DFT results

InNa3P2 in Ibam, No. 72 / HSE06 / theoretical VBM–CBM gap 1.5 eV [measured: InNa3P2 (P21/c): band gap = 1.37 eV (powder, UV-Vis reflectance)]
Rh2LaSi2C in I4/mmm, No. 139, cell parameters taken from LaRh2Si2N / GGA-PBEsol / lowest zone-centre optic mode frequency (negative when imaginary) 103.7 cm^-1